First-principles data

Within DFT (PBEsol), AlGaN2 (R-3m) (at 6 GPa) is found to have a lowest optical phonon frequency at Γ (imaginary shown as negative) of 208.1 cm-1, a mean electronic dielectric constant ε_∞ of 6.176, a mean long-wavelength refractive index of 2.485 and an optical anisotropy Δn (n_e − n_o) of 0.012. In experiments on Al0.5Ga0.5N (alloy, P63mc), the electronic permittivity is 4.4 (film, in the basal plane, infrared ellipsometry).
Nb3C2 (P63/mmc) was studied in DFT (PBEsol), where its mean atomic volume equals 13.0 Å³ per atom.
Within PET-OMat-S (machine-learned potential), In2GaBN4 (Cm) is found to have a mean atomic volume of 12.4 Å³ per atom.
gamma-indium(II) selenide (+0.75% uniaxial strain parallel to [11-20]) was studied in PBE+D3(BJ), where its average transverse strain equals -0.211 %.
Within DFT-LDA, Ge4SeTe3 (C2/m) is found to have a heat of formation of -0.08 eV/atom.
CrTl2I6O18 (R-3) was studied in PBE+U, where its unit-cell parameter a equals 11.59 Å and its unit cell dimension c equals 11.67 Å.
Within TASK, wurtzite gallium monophosphide (remark: doubtful) is found to have an effective mass of electrons of 0.20 m_0. In the lab, GaP (zincblende, F-43m) shows an electron mass of 0.35 m_e.
HfZrTi2S8 (Cmm2) was studied in revTPSS (remark: doubtful: it includes the strain energy of another functional's geometry), where its heat of formation equals -1.32 eV/atom.
Within DFT (PBEsol), KH2PO3S (Cm) is found to have a mean atomic volume of 14.1 Å³ per atom. Measurements on it find a volume of 14.40 Å³/atom (293 K, diffraction).
1T-titanium(IV) selenide (at 1 GPa) was studied in vdW-DF-C09 (remark: without LO-TO splitting), where its ω_max(Γ) equals 314 cm-1.
Within optB88-vdW, PbFCl-type bismuth(III) oxybromide (-0.75% uniaxial strain parallel to [100]) is found to have an elastic strain energy of 0.261 meV per atom and a uniaxial stress (tension positive) of -0.563 GPa.
Within PBE+U, MnAgNa3O3 (Cc) is found to have a mean atomic volume of 16.9 Å³ per atom.